Computed values

Compound & Space group & System & Method & Remark & Result & measured \\
\hline
W3Mo2S5Se5 & Cm & sheet, 1 layer & r²SCAN+D3(BJ) & - & avg. NN distance r$_{NN}$ 2.440 angstrom; separation of the outermost nuclei along the surface normal 3.438 angstrom; unit cell dimension a 3.237 angstrom; unit-cell edge length b 27.98 angstrom & - \\
AlAg$_2$Mn$_2$S$_6$(010) surface & C2/m, no. 12 & film thickness 5.1 Å & PBEsol & - & work function φ 5.31 eV & - \\
Pt$_2$Ru$_5$(010) surface & Immm, no. 71 & film thickness 7.6 Å & HSE06 & - & calculated bandgap 0.00 eV & - \\
Na6MgSn2 & C2/m & (001) surface, 9.2 Å film & MACE-MPA-0 (machine-learned potential) & - & E$_{surf}$ 0.23 J/m^2 & - \\
Sc3Hf2N4 & C2/m & - & PET-OMAD-S (machine-learned potential) & - & G$_{Hill}$ 117.0 GPa; Young's modulus (Voigt–Reuss–Hill average) 288.7 GPa; Hill-averaged Poisson ratio 0.234; longitudinal sound velocity v$_l$ (polycrystalline) 6.464 km/s; transverse wave speed c$_T$ in a polycrystalline solid 3.807 km/s; θ$_D$ from elastic constants 540.8 K & - \\
Rb2Na4AsP & Pmm2 & - & PET-MAD-S 1.6 (machine-learned potential) & - & E$_{form}$ -0.45 eV atom⁻¹ & - \\
Mg4Zn3HgF8 & R-3m & - & r²SCAN & - & E$_{form}$ -2.59 eV atom⁻¹ & - \\
Ga$_4$InAu$_3$Ca$_2$ & P$\bar{4}$m2, no. 115 & neutral antisite Ca on the Au sublattice (5-fold site), 30-site supercell & r²SCAN & - & density of states within about 0.4 eV of the Fermi energy 0.377 states/eV per atom & - \\
AlSc$_5$YN$_7$ & Cm, no. 8 & O dopant on a N site (site 2 of 7), substituted fraction x = 1/14 & r²SCAN & - & substitution energy E$_{sub}$ -3.01 eV & - \\
La$_3$Ba(110) surface & P4/mmm, no. 123 & film thickness 10.5 Å & vdW-DF-cx & doubtful: it includes the strain energy of another functional's geometry & E$_{surf}$ 0.89 J/m^2 & - \\
ZnAgAu$_2$(11$\bar{2}$0) surface & R$\bar{3}$m, no. 166 & film thickness 8.6 Å & HSE06 & - & calculated bandgap 0.00 eV & - \\
Sr2YAgSe4 & P2/m & - & r²SCAN & - & harmonic average of the effective mass of holes over crystal directions 0.532 m₀; G$_{Hill}$ 25.75 GPa; Young's modulus (Voigt–Reuss–Hill average) 66.61 GPa; Hill-averaged Poisson ratio 0.293; longitudinal sound velocity v$_l$ (polycrystalline) 4.106 km/s; transverse wave speed c$_T$ in a polycrystalline solid 2.221 km/s & - \\
Al$_2$Cu$_2$PtIrTi$_2$ & P$\bar{4}$m2, no. 115 & neutral Cu monovacancy (site 1 of 2), 32-site supercell & PBEsol & - & density of states within about 0.4 eV of the Fermi energy 0.576 states/eV per atom & - \\
V$_5$S$_8$ & C2/m, no. 12 & Zn dopant on a vanadium site (site 1 of 3), substituted fraction x = 1/10 & r²SCAN & - & density of states within about 0.4 eV of the Fermi energy 0.444 states/eV per atom; spin polarisation in the vicinity of the Fermi level 9.11 %; total magnetic moment per cell 11.53 Bohr magnetons; highest spin moment of any atom 1.681 Bohr magnetons & - \\
D019 Fe3Sn & P63/mmc & Si substituting for Sn, 16.7% Si & r²SCAN & - & unit cell dimension a 5.416 angstrom; cell parameter along the c axis 4.324 angstrom; ⟨d⟩ from the doped site to its 12 NNs 2.627 angstrom; volume change per atom -2.923 % & - \\
PdIrNb$_2$(110) surface & P4/mmm, no. 123 & film thickness 4.0 Å & r²SCAN & - & avg. NN distance r$_{NN}$ 2.616 angstrom; slab thickness between the outermost nuclei 1.925 angstrom; minimum nearest-neighbour distance 2.614 angstrom & - \\
Cu$_3$Pd$_4$Pt & Pmma, no. 51 & neutral Cu monovacancy (site 1 of 3), 32-site supercell & HSEsol & - & density of states within about 0.4 eV of the Fermi energy 0.510 states/eV per atom & - \\
wolframite-type WMgO$_4$ & P2/c, no. 13 & Si dopant on a W site, substituted fraction x = 1/4 & HSE06 & - & calculated maximum bandgap in the neighbourhood of the Fermi energy 2.337 eV; calculated HOMO-LUMO energy gap ΔE$_{HL}$ 1.962 eV; total magnetic moment per cell 2 Bohr magnetons; highest spin moment of any atom 0.671 Bohr magnetons & undoped WMgO4 (wolframite, monoclinic, P2/c): band gap 4.06 eV \\
AlCuPt$_2$ & P4/mmm, no. 123 & Li dopant on an Al site, 25% Li doping & r²SCAN+SOC & - & density of states within about 0.4 eV of the Fermi energy 0.371 states/eV per atom & - \\
Zr2TiNb2N5 & I4mm & (110) surface, 6.6 Å film & PBEsol & doubtful: the cell's symmetry or starting geometry may have kept it from a lower structure & density of states within about 0.2 eV of the Fermi energy 0.471 states/eV per atom & - \\
PdAg2 & Pnma & (001) surface, 4.5 Å film & r²SCAN & - & calculated bandgap 0.00 eV & - \\
AlB2-type MgB$_2$ & - & Ga dopant on a B site, substituted fraction x = 1/48 & LDA & doubtful: it includes the strain energy of another functional's geometry & substitution energy E$_{sub}$ 1.92 eV & - \\
zero-dimensional perovskite PbCs$_4$Br$_6$ & - & Cu dopant on a Pb site, substituted fraction x = 1/4 & optPBE-vdW & doubtful: it includes the strain energy of another functional's geometry & substitution energy E$_{sub}$ 2.58 eV & - \\
Ba3Sr2Pt & - & (100) film, about 9 Å thick (on the ordered crystal's own axes), with Ca for the outermost Ba & HSE06 & - & calculated bandgap 0.00 eV & - \\
Cu$_4$Ni$_3$ & C2/m, no. 12 & - & MEAM (force field) & - & G$_{Hill}$ 67.66 GPa; Young's modulus (Voigt–Reuss–Hill average) 178.1 GPa; Hill-averaged Poisson ratio 0.316; longitudinal sound velocity v$_l$ (polycrystalline) 5.304 km/s; transverse wave speed c$_T$ in a polycrystalline solid 2.750 km/s; θ$_D$ from elastic constants 407.1 K & - \\
Mn$_2$Cu$_2$Rb$_2$TeS$_3$ & C2, no. 5 & - & PET-OMat-S (machine-learned potential) & not the ground state & E$_{form}$ -0.66 eV atom⁻¹ & - \\
MnSc$_6$As$_2$(10$\bar{1}$0) surface & P$\bar{6}$2m, no. 189 & film thickness 6.2 Å & PBEsol & - & density of states within about 0.2 eV of the Fermi energy 1.185 states/eV per atom & - \\
Au$_2$Ni$_4$Si$_7$ & - & (001)-oriented slab, ~8 Å thick, outermost Ni replaced by Pt & HSE06 & - & work function φ 5.14 eV & - \\
Ni$_7$CuAg$_2$Ca$_2$ & Pm, no. 6 & - & SevenNet-0 (machine-learned potential) & - & transverse wave speed c$_T$ in a polycrystalline solid 2.329 km/s; θ$_D$ from elastic constants 319.9 K & - \\
perovskite SnSrO$_3$(001) surface & Pnma, no. 62 & film thickness 8.6 Å & PBEsol & - & E$_{surf}$ 1.26 J/m^2 & - \\
RhTlFr$_2$F$_6$(110) surface & Fm$\bar{3}$m, no. 225 & film thickness 6.5 Å & HSE06 & - & calculated smallest direct gap 4.105 eV & - \\
CdI2-type HfS$_2$ & - & - & r²SCAN+rVV10 & - & unit cell dimension a 3.630 angstrom; cell parameter along the c axis 5.881 angstrom & a = 3.625, c = 5.846 Å (CdI2 type) \\